* BaAl2PbO6 (space group R32): SevenNet-l3i5+D3(BJ) (machine-learned potential) formation energy per atom -2.29 eV per atom
* niobium monoarsenide (NbAs) (space group #225): DFT (PBE) volume per atom 18.4 Å³/atom [expt.: NbAs (I41md): volume 17.39 Å³/atom (diffraction)]